DFT results

formula  symmetry  theory  electronic permittivity by r2SCAN  experiment
TiSn$_{3}$O$_{8}$  Immm, No. 71  r²SCAN  4.66  -
CuAu-ordered Ga$_{0.5}$Al$_{0.5}$N  -  r²SCAN  4.81  Ga0.5Al0.5N (alloy, P63mc): electronic permittivity = 4.4 (film, in the basal plane, infrared ellipsometry)
CuSi$_{2}$P$_{3}$  P3$_{1}$, No. 144  r²SCAN  12.44  -
MgHgZn$_{2}$Se$_{4}$  I-42m, No. 121  r²SCAN  6.50  -
NaNbO2  P63/mmc  r²SCAN  7.76  -
Rh2O3(II)-type aluminium oxide  -  r²SCAN  3.18  Al2O3 (R-3c): electronic permittivity = 3.1 (single crystal, 300 K)
ZrSnO4  P2/c  r²SCAN  4.38  -
LiBe$_{2}$GaSe$_{4}$  I-4, No. 82  r²SCAN  5.74  -
Cs$_{4}$In$_{4}$O$_{7}$  C2, No. 5  r²SCAN  3.97  -
La$_{2}$Ti$_{2}$SiO$_{9}$  C2/m, No. 12  r²SCAN  4.54  -
BiSbS$_{3}$  C2/m, No. 12  r²SCAN  10.55  -
TaNb2TeIBr3Cl3  Cm  r²SCAN  6.15  -
Na3YBr6  P21/c  r²SCAN  3.02  -
ZnAl2O4 spinel  Fd-3m  r²SCAN  3.22  -
Al$_{5}$BO$_{5}$  R3, No. 146  r²SCAN  3.61  -
Na$_{3}$BiSe$_{3}$  I-43m, No. 217  r²SCAN  4.45  -
Na2ZnTiS4  I-4  r²SCAN  4.64  -
CdZn$_{2}$O$_{3}$  Imm2, No. 44  r²SCAN  5.63  -
CuZn2AlSe4  I-42m  r²SCAN  6.71  -
rubidium beryllium phosphate  Pna2$_{1}$, No. 33  r²SCAN  2.45  -
Hg₄K₃RbSb₄Te₁₀Se₂  Pm, #6  r²SCAN  7.10  -
Be₂ZnHgTe₄  I-4  r²SCAN  8.38  -
cubic Y2O3  Ia-3  r²SCAN  3.75  electronic permittivity = 3.72 (square of refractive index)
HgBeTe2  I-42d  r²SCAN  9.46  -
KCu3S2  R-3m  r²SCAN  5.46  -
MgCd$_{2}$P$_{2}$  P-3m1, No. 164  r²SCAN  11.92  -
Cs$_{3}$TlHf$_{2}$O$_{6}$  Ama2, No. 40  r²SCAN  3.64  -
copper aluminum telluride  I-42d, No. 122  r²SCAN  8.58  -
AgAl$_{2}$SbTe$_{2}$  I-4m2, No. 119  r²SCAN  8.36  -
CsGaTe$_{2}$  C2/c, No. 15  r²SCAN  5.23  -
Ga$_{4}$Si$_{2}$As$_{2}$TeSe$_{3}$  P3m1, No. 156  r²SCAN  8.53  -
YAl(BO3)2  R-3  r²SCAN  3.16  -